crystal  symmetry  case  theory  remark  result  observed
K2TiSi3O9  R3  -  HSE  -  theoretical least direct gap 5.39 eV  -
LiAu5Zn2  Pbam  neutral Zn vacancy  r²SCAN  -  change of the net moment by a vacancy 0.00 μB  -
Ba$_2$VS$_4$  P2$_1$/m, #11  -  r²SCAN  -  formation energy -1.89 eV per atom  -
BaCaAlO$_3$Cl  P4/nmm, #129  -  r²SCAN  -  formation energy -3.09 eV per atom  -
β-Zn2V2O7  C2/m  -  r²SCAN  -  formation energy -2.23 eV per atom  -
LiNdTi$_2$O$_6$  Pmc2$_1$, #26  (010) facet  the study of adsorption in HSE06+D4 (starting from r2SCAN's structures)  -  adsorption energy of OH by HSE06+D4 1.18 eV  -
ErMgPd  P$\bar{6}$2m, #189  -  r²SCAN  4f moments left out  net magnetic moment 0.00 μB per atom  -
La$_3$SnO$_6$  R$\bar{3}$, #148  native oxygen interstitial  the study of a defect (r2SCAN, against HSE06's band edges)  -  defect's formation energy in mid-gap, under the growth that favours it -0.94 eV; interstitial's formation energy in mid-gap, from its element -4.08 eV; defect's formation energy in mid-gap on its cheapest site, under the growth that favours it -0.94 eV  -
tetragonal silver indium disulfide  -  -  r²SCAN  -  volume 24.6 Å³ per atom  volume 24.16 Å³/atom (diffraction)
Sc$_4$TiCo$_5$  P4/mmm, #123  (110) facet  r2SCAN+rVV10  -  work function 4.20 eV  -
Ho$_2$MgTe$_4$  Fd$\bar{3}$m, #227  -  r²SCAN  -  shear modulus 16 GPa; Young's modulus 42 GPa  -
A15 Nb$_3$Pb  -  -  r²SCAN  -  density 10.53 g/cm³; energy above competing phases 34 meV/atom; cohesive energy 5.50 eV/atom; states at Fermi level 1.49 per eV per atom  -
Cu$_2$AlBSe$_4$  I$\bar{4}$, #82  -  r2SCAN+rVV10  -  density 5.26 g/cm³; energy above competing phases 31 meV/atom; cohesive energy 4.09 eV/atom  -
Mg8Hg16Cd7SnS32  I-42m  (110) surface  r²SCAN  -  surface energy 0.35 J/m²  -
Ga4SnSb2Te  P-42m  (110) surface  r2SCAN+rVV10  -  semilocal ionisation energy 4.51 eV; semilocal electron affinity 4.44 eV  -
Ti$_2$Sn$_3$  Cmce, #64  -  r²SCAN  -  net magnetic moment 0.00 μB per atom  -
ScAl$_2$Ge  I4/mmm, #139  -  r2SCAN+rVV10  -  density 4.14 g/cm³; energy above competing phases 39 meV/atom; cohesive energy 4.39 eV/atom; states at Fermi level 0.26 per eV per atom  -
La$_2$Mn$_6$Rh$_7$SbO$_{24}$  P$\bar{1}$, #2  -  HSE  -  formation energy -1.64 eV per atom  -
Mg$_2$RhAg  P4/mmm, #123  (001) facet  r²SCAN  -  adsorption energy of O by r2SCAN -0.951 eV  -
Sc$_5$As$_4$Se  Immm, #71  -  r²SCAN  -  net magnetic moment 0.00 μB per atom  -
Ru$_3$Ir  P6$_3$/mmc, #194  (20$\bar{2}$1) facet  r²SCAN  -  surface energy 3.13 J/m²  -
TiGeO$_4$  Cmmm, #65  rhodium atom occupying a titanium lattice site  r2SCAN, against HSE06's band edges  -  defect's donor level, below the conduction-band bottom 2.02 eV; defect's acceptor level, above the valence-band top 1.61 eV; defect's deepest level, from the nearer band edge 1.28 eV  -
Hf$_3$Ge$_2$  P4/mbm, #127  -  r²SCAN  -  share of the equilibrium shape on {001} 0.1 %  -
MgIn$_2$N$_2$  R$\bar{3}$m, #166  -  HSE  -  theoretical least direct gap 1.12 eV; theoretical band gap with spin-orbit coupling 1.05 eV  -
MgFeGe$_2$O$_6$  C2/c, #15  -  r2SCAN+U  -  density 4.79 g/cm³; energy above competing phases 9 meV/atom  -
chalcopyrite magnesium germanium diarsenide  -  -  HSE06 with spin-orbit coupling where it matters, at 300 K  -  density-of-states mass of the holes in HSE06 0.31 mₑ  -
SrMgAs$_2$O$_7$  P2$_1$/c, #14  -  r2SCAN+U, scaled to measurement  -  energy of Mn²⁺'s emission from r2SCAN+U 1.79 eV  -
V$_8$N  P4$_2$/mnm, #136  (110) facet  r²SCAN  -  surface energy 2.69 J/m²  -
Ba$_4$Ti$_3$O$_{10}$  Fmm2, #42  -  r²SCAN  -  volume 14.0 Å³ per atom  -
Ba$_2$SbH  P4/nmm, #129  -  r2SCAN+rVV10  -  net magnetic moment 0.00 μB per atom  -
TiPt$_{12}$In$_3$  P4/mmm, #123  (114) facet  r²SCAN  -  work function 5.03 eV  -
CdP2  Pna21  -  DD-RSH-CAM with spin-orbit coupling  -  theoretical band gap 2.15 eV  CdP2 (phase not stated): band gap 1.93 eV (approximate)